With PET-MAD-S 1.6 (machine-learned potential), we obtain for PtPdGe2 in Pmn2_1, orthorhombic a volume of 16 Å³ per atom.

With PET-OMat-S (machine-learned potential), we obtain for Ti2Mo2CN in I-4m2 a volume of 13 Å³ per atom.

Calculations on Al2O3 in Pbcn with PBEsol yield a volume of 8 Å³ per atom. Experiment gives Al2O3 (R-3c) a volume of 8.48 Å³/atom (diffraction).

With PBEsol, we obtain for vacancy-ordered double perovskite Cs2SnBr6 a volume of 35 Å³ per atom.

With SevenNet-0 (machine-learned potential), we obtain for B2 YIr a volume of 20 Å³ per atom. Experimentally, it has a volume of 19.65 Å³/atom (diffraction).

With PBEsol, we obtain for GdCo4Ni in Cmmm, orthorhombic a volume of 13 Å³ per atom.

With PET-OMAD-S (machine-learned potential), we obtain for MgCdO2 in P4/mmm a volume of 12 Å³ per atom.

Calculations on CsHgSbSe3 in Cmc2_1, orthorhombic with PET-OMat-S (machine-learned potential) yield a volume of 34 Å³ per atom.

Calculations on PtSnMoSe6 in R3, rhombohedral with rev-vdW-DF2 yield a volume of 23 Å³ per atom.

With PET-OMat-S (machine-learned potential), we obtain for NbVC in P3m1, trigonal a volume of 13 Å³ per atom.

With r2SCAN, we obtain for NaCl-type MgTe a volume of 26 Å³ per atom. Measurements on MgTe (P63mc) find a volume of 32.42 Å³/atom (diffraction).

Calculations on Mg3Zn2Cd3S8 in Pm, monoclinic with PET-OMAD-S+D3(BJ) (machine-learned potential) yield a volume of 22 Å³ per atom.

With PBE, we obtain for ordered Ga0.75In0.25N in Cm, monoclinic a volume of 13 Å³ per atom.

Calculations on Ag3InBi2O6 in C2/m, monoclinic with SevenNet-0 (machine-learned potential) yield a volume of 18 Å³ per atom.

With PBE+D3(BJ), we obtain for BiSbSeTe2 in C2/m, monoclinic a volume of 31 Å³ per atom.

With PBEsol, we obtain for monteponite (CdO) a volume of 13 Å³ per atom. In experiments on it, the volume is 12.95 Å³/atom (diffraction).

With rigid-ion Morse (force field), we obtain for ordered Sn0.5Si0.5O2 in Pmn2_1, orthorhombic a volume of 10 Å³ per atom.

Calculations on cubic CdSe in F-43m, cubic with PBEsol yield a volume of 28 Å³ per atom. Experimentally, CdSe (P63mc) has a volume of 28.05 Å³/atom (diffraction).

With rev-vdW-DF2, we obtain for 2H-MoTe2 in P6_3/mmc, hexagonal a volume of 26 Å³ per atom. Measurements on it find a volume of 24.96 Å³/atom (diffraction).

Calculations on CsRbB2C14 in Imm2 with PBEsol yield a volume of 14 Å³ per atom.

Calculations on PtCoCu4Ni2 in P4/mmm, tetragonal with PET-OMat-S (machine-learned potential) yield a volume of 12 Å³ per atom.

Calculations on TiZrNTe2 in R3m, rhombohedral with LDA yield a volume of 19 Å³ per atom.

Calculations on hcp Co in P6_3/mmc, hexagonal with PBE yield a volume of 11 Å³ per atom. Experiment gives Co (P63/mmc) a volume of 11.08 Å³/atom (diffraction).

With PBE+D3, we obtain for SiCO4 in C222_1, orthorhombic a volume of 10 Å³ per atom.